Calculated properties

Crystal  Symmetry  Case  Functional  Remark  Result  experimental value
Bi₃InS₆  #160  -  HSE06  -  calculated lowest direct bandgap 1.46 eV  -
Nb₇Mo₅  #65  -  r2SCAN  -  phonon-limited electrical resistivity at 300 K in the lowest-resistivity direction 6.93 μΩ·cm  -
CaAu₅Cd  #119  -  r2SCAN  -  enthalpy of formation -0.45 eV/atom  -
Pd₈In₂Po  #123  -  r2SCAN  -  volumetric mass density 11.19 g/cm³; E_hull (compound itself excluded from the hull) 12 meV/atom; atomization energy per atom 4.02 eV/atom; N(E_F) 0.28 per eV per atom  -
Sc₂BiO  #129  -  r2SCAN  -  ħω_p (r²SCAN) 3.25 eV; 300 K resistivity of 8-nm-wide square nanowires calculated with the r²SCAN functional 43.1 μΩ·cm; Ziman resistivity ρ_e-ph at T = 77 K (r²SCAN) 5.63 μΩ·cm; τ_Drude (300 K, r2SCAN) 11.0 fs; phonon-limited temperature coefficient of resistivity α (r2SCAN, 300 K) 0.384 % per K; resistivity anisotropy ρ_max/ρ_min (r2SCAN) 18.04  -
Pd₂Te₃  #166  -  rev-vdW-DF2  -  mean atomic volume 23.9 Å^3/atom  -
CsPrMnTe₃  #63  -  r²SCAN+rVV10  4f moments left out  max. atomic moment 4.29 Bohr magnetons; volume magnetization μ_0M 0.00 T; energy of the lowest non-ferromagnetic order relative to the ferromagnetic state -49 meV per magnetic atom  -
CdZn₂S₃  #9  -  Boltzmann equation in r²SCAN  -  wave-like tunneling fraction of the lattice thermal conductivity at 300 K from the Boltzmann transport equation with r2SCAN 1.25 %; r2SCAN Boltzmann-transport lattice thermal conductivity anisotropy (highest/lowest direction) at 300 K 1.14; lowest directional κ_L at 300 K (r2SCAN, phonon BTE) 9.83 W/(m K); mean phonon Γ/ω (r2SCAN, 300 K) 1.4 %; BTE-calculated mean phonon thermal conductivity κ_ph at 300 K using the r²SCAN functional 10.47 W/(m K)  -
Ti₃WN₆  #36  -  r2SCAN  -  volumetric mass density 6.22 g/cm³; E_hull (compound itself excluded from the hull) 226 meV/atom; atomization energy per atom 6.18 eV/atom  -
ZnAlCrO₄  #91  -  r²SCAN+U  -  magnetic moment 0.00 μB per atom  -
rock-salt SrS  Fm-3m  -  r²SCAN+rVV10  -  magnetic moment 0.00 μB per atom  -
Y₄Ir₇Ga₆  #229  (100) surface  r2SCAN  -  surface formation energy 1.80 J/m²  -
Cd₄ZnTe₅  #160  temperature: 600, bands: hse06, doping: 21  r²SCAN's bands fitted to HSE06's (without spin-orbit coupling)  -  HSE06 band gap of the band structure used (negative for band overlap) 1.59 eV  -
ilmenite-type CuVO₃  #148  -  r²SCAN+U+rVV10  -  enthalpy of formation -1.80 eV/atom  -
Ti₄GaSn  #187  -  r²SCAN+rVV10  the magnetic order is undecided  magnetic moment 0.14 μB per atom  -
dithallium tritelluride  #15  (20-1) surface  r²SCAN+rVV10  -  surface formation energy 0.37 J/m²  -
Mn₅Ga₂Si  #63  -  r2SCAN  -  shear modulus 70 GPa; Young's modulus of elasticity 168 GPa  -
Bi₂O₂(C₄O₄)  #12  -  rev-vdW-DF2  -  mean atomic volume 13.1 Å^3/atom  -
Nb₃Pd  #65  (113) surface  r2SCAN  -  surface formation energy 2.27 J/m²  -
BaCdSbF  #129  temperature: 300, mass of: Sb, mass: 31.0  Boltzmann equation in r²SCAN, with Sb's mass set to 31  -  r2SCAN Boltzmann-transport lattice thermal conductivity κ_lat at 300 K, averaged over x, y and z, with the mass of one element artificially changed 2.94 W/(m K); largest principal value of the r2SCAN BTE lattice thermal conductivity tensor at 300 K with the mass of one element artificially altered 3.32 W/(m K); lattice thermal conductivity along the least conductive direction at 300 K (BTE, r2SCAN, one element's atomic mass modified) 2.19 W/(m K); ratio of maximum to minimum directional lattice thermal conductivity at 300 K from the Boltzmann transport equation with r2SCAN and an altered atomic mass for one element 1.52; orientationally averaged lattice thermal conductivity κ_l at 300 K with monoisotopic elements and mass substitution on one species (Peierls–Boltzmann equation, r2SCAN) 2.97 W/(m K); average phonon linewidth-to-frequency ratio at 300 K from the r2SCAN Boltzmann transport equation with the mass of one element modified 2.79 %  -
ZrRu3C  Pm-3m  -  r2SCAN  -  minimum over directions of the phonon-limited resistivity ρ at 300 K (r2SCAN, with SOC correction if any) 11.53 μΩ·cm  -
Rb₂SeCl₆  #225  -  HSE06  -  calculated band-gap energy 3.22 eV  -
9R-barium metasilicate  -  element: Si  r²SCAN, harmonic  -  single-axis r.m.s. atomic displacement √⟨u²⟩ of Si at T = 298 K (r2SCAN meta-GGA) 0.06 angstrom  -
beta-GaO(OH)  Pmn21  -  r2SCAN  -  enthalpy of formation -1.71 eV/atom  GaO(OH) (Pnma): formation enthalpy = -705.1 kJ/mol (powder, from solubility measurements and heat-capacity entropy)